DFT results

Task: estimate the a learned potential, harmonic, on a structure that the potential relaxed and DFT didn't result for NaMgF3 in Im-3.
Answer: lowest zone-center optical phonon frequency (MLIP, imaginary shown as negative) -35 cm^-1, ML-potential frequency of the top Gamma-point phonon excluding the LO shift 512 cm^-1, lowest cell-doubling zone-boundary phonon frequency (MLIP, imaginary modes shown as negative) -49 cm^-1, most negative phonon frequency (MLIP, 0 if no imaginary modes) -49 cm^-1 and upper limit of the phonon spectrum predicted by an ML potential 613 cm^-1

Task: estimate the a learned potential, harmonic, on a structure that the potential relaxed and DFT didn't result for Tl5Tm2Bi3Te10 in Cmcm (element: Tl).
Answer: lowest zone-center optical phonon frequency (MLIP, imaginary shown as negative) 24 cm^-1, ML-potential frequency of the top Gamma-point phonon excluding the LO shift 151 cm^-1, lowest cell-doubling zone-boundary phonon frequency (MLIP, imaginary modes shown as negative) 15 cm^-1, most negative phonon frequency (MLIP, 0 if no imaginary modes) 0 cm^-1, upper limit of the phonon spectrum predicted by an ML potential 151 cm^-1 and mean phonon frequency ⟨ω⟩ (MLIP) 73 cm^-1

Task: estimate the PET-MAD, harmonic, on a structure that the potential relaxed and DFT didn't result for RbPdAuCl4 in P21/c.
Answer: lowest zone-center optical phonon frequency (MLIP, imaginary shown as negative) 14 cm^-1, ML-potential frequency of the top Gamma-point phonon excluding the LO shift 342 cm^-1, lowest cell-doubling zone-boundary phonon frequency (MLIP, imaginary modes shown as negative) 8 cm^-1, most negative phonon frequency (MLIP, 0 if no imaginary modes) 0 cm^-1, upper limit of the phonon spectrum predicted by an ML potential 342 cm^-1 and mean phonon frequency ⟨ω⟩ (MLIP) 144 cm^-1

Q: What does a learned potential, harmonic, on a structure that the potential relaxed and DFT didn't give for Na2BeSi3 in Pmma?
A: The lowest zone-center optical phonon frequency (MLIP, imaginary shown as negative) is 74 cm^-1, the ML-potential frequency of the top Gamma-point phonon excluding the LO shift is 700 cm^-1, the lowest cell-doubling zone-boundary phonon frequency (MLIP, imaginary modes shown as negative) is 45 cm^-1, the most negative phonon frequency (MLIP, 0 if no imaginary modes) is 0 cm^-1, the upper limit of the phonon spectrum predicted by an ML potential is 700 cm^-1 and the mean phonon frequency ⟨ω⟩ (MLIP) is 259 cm^-1.

Q: What does PET-OMat, harmonic (on a structure that the potential relaxed and DFT didn't) give for Cr2O3 in R-3?
A: The lowest zone-center optical phonon frequency (MLIP, imaginary shown as negative) is 167 cm^-1, the ML-potential frequency of the top Gamma-point phonon excluding the LO shift is 674 cm^-1, the lowest cell-doubling zone-boundary phonon frequency (MLIP, imaginary modes shown as negative) is 114 cm^-1, the most negative phonon frequency (MLIP, 0 if no imaginary modes) is 0 cm^-1, the upper limit of the phonon spectrum predicted by an ML potential is 683 cm^-1 and the mean phonon frequency ⟨ω⟩ (MLIP) is 392 cm^-1.

Q: What does a learned potential, harmonic, on a structure that the potential relaxed and DFT didn't give for CuNiO2 in P3121?
A: The lowest zone-center optical phonon frequency (MLIP, imaginary shown as negative) is 60 cm^-1, the ML-potential frequency of the top Gamma-point phonon excluding the LO shift is 578 cm^-1, the lowest cell-doubling zone-boundary phonon frequency (MLIP, imaginary modes shown as negative) is 28 cm^-1, the most negative phonon frequency (MLIP, 0 if no imaginary modes) is 0 cm^-1, the upper limit of the phonon spectrum predicted by an ML potential is 578 cm^-1 and the mean phonon frequency ⟨ω⟩ (MLIP) is 323 cm^-1.

Q: What does PET-OMat, harmonic, on a structure that the potential relaxed and DFT didn't give for spinel Co2TiO4 in Fd-3m?
A: The lowest zone-center optical phonon frequency (MLIP, imaginary shown as negative) is 135 cm^-1, the ML-potential frequency of the top Gamma-point phonon excluding the LO shift is 727 cm^-1, the lowest cell-doubling zone-boundary phonon frequency (MLIP, imaginary modes shown as negative) is 103 cm^-1, the most negative phonon frequency (MLIP, 0 if no imaginary modes) is 0 cm^-1, the upper limit of the phonon spectrum predicted by an ML potential is 753 cm^-1 and the mean phonon frequency ⟨ω⟩ (MLIP) is 333 cm^-1.
Experiment gives Co2TiO4 (alloy, Fd-3m) a highest zone-centre phonon of 701.8 cm⁻¹ (Raman).

Q: What does a learned potential, harmonic, on a structure that the potential relaxed and DFT didn't give for RbF·H2O in Cmce?
A: The lowest zone-center optical phonon frequency (MLIP, imaginary shown as negative) is -41 cm^-1, the ML-potential frequency of the top Gamma-point phonon excluding the LO shift is 3515 cm^-1, the lowest cell-doubling zone-boundary phonon frequency (MLIP, imaginary modes shown as negative) is -42 cm^-1, the most negative phonon frequency (MLIP, 0 if no imaginary modes) is -42 cm^-1 and the upper limit of the phonon spectrum predicted by an ML potential is 3576 cm^-1.

Q: What does a learned potential, harmonic, on a structure that the potential relaxed and DFT didn't give for V3As4O15 in Cm?
A: The lowest zone-center optical phonon frequency (MLIP, imaginary shown as negative) is 92 cm^-1, the ML-potential frequency of the top Gamma-point phonon excluding the LO shift is 1053 cm^-1, the lowest cell-doubling zone-boundary phonon frequency (MLIP, imaginary modes shown as negative) is 31 cm^-1, the most negative phonon frequency (MLIP, 0 if no imaginary modes) is 0 cm^-1, the upper limit of the phonon spectrum predicted by an ML potential is 1068 cm^-1 and the mean phonon frequency ⟨ω⟩ (MLIP) is 438 cm^-1.

Q: What does PET-MAD, harmonic (on a structure that the potential relaxed and DFT didn't) give for (H3O)Cl3·H2O in Pc?
A: The lowest zone-center optical phonon frequency (MLIP, imaginary shown as negative) is 50 cm^-1, the ML-potential frequency of the top Gamma-point phonon excluding the LO shift is 3729 cm^-1, the lowest cell-doubling zone-boundary phonon frequency (MLIP, imaginary modes shown as negative) is 20 cm^-1 and the upper limit of the phonon spectrum predicted by an ML potential is 3731 cm^-1.

Task: estimate the a learned potential, harmonic, on a structure that the potential relaxed and DFT didn't result for KBe2H5 in P321.
Answer: lowest zone-center optical phonon frequency (MLIP, imaginary shown as negative) 63 cm^-1, ML-potential frequency of the top Gamma-point phonon excluding the LO shift 1991 cm^-1, lowest cell-doubling zone-boundary phonon frequency (MLIP, imaginary modes shown as negative) -47 cm^-1, most negative phonon frequency (MLIP, 0 if no imaginary modes) -54 cm^-1 and upper limit of the phonon spectrum predicted by an ML potential 2058 cm^-1

Q: What does a learned potential, harmonic, on a structure that the potential relaxed and DFT didn't give for perovskite CdVO3 in Pnma?
A: The lowest zone-center optical phonon frequency (MLIP, imaginary shown as negative) is 76 cm^-1, the ML-potential frequency of the top Gamma-point phonon excluding the LO shift is 782 cm^-1, the lowest cell-doubling zone-boundary phonon frequency (MLIP, imaginary modes shown as negative) is 73 cm^-1, the most negative phonon frequency (MLIP, 0 if no imaginary modes) is 0 cm^-1, the upper limit of the phonon spectrum predicted by an ML potential is 782 cm^-1 and the mean phonon frequency ⟨ω⟩ (MLIP) is 334 cm^-1.